PBEsol run on Cu₆AsPO₈ (space group No. 195) finished: atomic volume = 10.9 A^3/atom
PBE run on Er₆Fe₁₆Si₇ (space group No. 225) finished: atomic volume = 13.8 A^3/atom
r²SCAN run on KAg₃Se₂ (space group No. 12), +1.5% biaxial strain in the (010) plane finished: atomic volume = 24.6 A^3/atom; vs measured: unstrained KAg3Se2 (C2/m): volume = 23.98 Å³/atom (diffraction)
PET-OMAD-S (machine-learned potential) run on Li₂AgGe (space group No. 166) finished: atomic volume = 14.8 A^3/atom; vs measured: volume = 15.20 Å³/atom (150 K, diffraction)
PW91 run on CdCo₃O₄ (space group No. 156) (remark: not the ground state) finished: atomic volume = 12.7 A^3/atom
LDA run on gallium(III) phosphate (GaPO₄) (space group No. 82), +1.2% uniaxial strain along [110] finished: atomic volume = 13.4 A^3/atom; vs measured: unstrained GaPO4 (P3121): volume = 12.60 Å³/atom (173 K, diffraction)
PET-MAD-S 1.6 (machine-learned potential) run on Sn5ZnSe6 (space group R3) finished: atomic volume = 32.0 A^3/atom
MACE-MPA-0 (machine-learned potential) run on Ga₂CS (space group No. 160), -2% uniaxial strain along [0001] finished: atomic volume = 15.7 A^3/atom
rigid-ion Morse (force field) run on ordered Mg₀.₅Zn₀.₅O (space group No. 166), +2% biaxial strain in the (0001) plane finished: atomic volume = 9.5 A^3/atom
r2SCAN+rVV10 run on PtAu (space group No. 123), +1% biaxial strain in the (110) plane finished: atomic volume = 16.3 A^3/atom
MACE-MPA-0 (machine-learned potential) run on Fe₆CoNi₅ (space group No. 123) finished: atomic volume = 11.4 A^3/atom
PET-MAD-S 1.6 (machine-learned potential) run on MoTiN₂ (space group No. 187) finished: atomic volume = 9.6 A^3/atom
PBE run on Na₂CrO₂ (space group No. 71) finished: atomic volume = 13.9 A^3/atom
PBEsol run on ScAl₃C₃ (space group No. 194) finished: atomic volume = 11.5 A^3/atom; vs measured: volume = 11.68 Å³/atom (diffraction)
PBEsol run on Cd₅S₂Se₂Te (space group No. 119), +0.75% biaxial strain in the (100) plane finished: atomic volume = 28.1 A^3/atom
PET-MAD-S 1.6+D3(BJ) (machine-learned potential) run on Y₂InN₃ (space group No. 164), at 5 GPa finished: atomic volume = 13.4 A^3/atom
SevenNet-0 (machine-learned potential) run on Sr₄As₂O (space group No. 139) finished: atomic volume = 28.0 A^3/atom
PBEsol run on SnGe₂Te₃ (space group No. 123) finished: atomic volume = 27.7 A^3/atom
GFN1-xTB (tight binding) run on GaAl₃P₂As₂ (space group No. 6), +2% biaxial strain in the (001) plane finished: atomic volume = 22.4 A^3/atom
rigid-ion Morse (force field) run on scheelite zirconium orthogermanate, +1.2% biaxial strain in the (110) plane finished: atomic volume = 10.7 A^3/atom; vs measured: unstrained ZrGeO4 (I41/a): volume = 10.41 Å³/atom (diffraction)
SevenNet-0 (machine-learned potential) run on BaCrSb₂ (space group No. 139), -0.75% uniaxial strain along [001] finished: atomic volume = 29.9 A^3/atom
PET-OMAD-S (machine-learned potential) run on ZrNbN₂ (space group No. 25) finished: atomic volume = 11.3 A^3/atom
optB88-vdW run on Ba2TiNbO6 (space group P4/mmm), +2% biaxial strain in the (001) plane finished: atomic volume = 13.9 A^3/atom
PET-MAD-S 1.6 (machine-learned potential) run on InGaO₃ (space group No. 148), +1.2% biaxial strain in the (0001) plane finished: atomic volume = 11.3 A^3/atom; vs measured: unstrained InGaO3 (P63/mmc): volume = 11.42 Å³/atom (diffraction)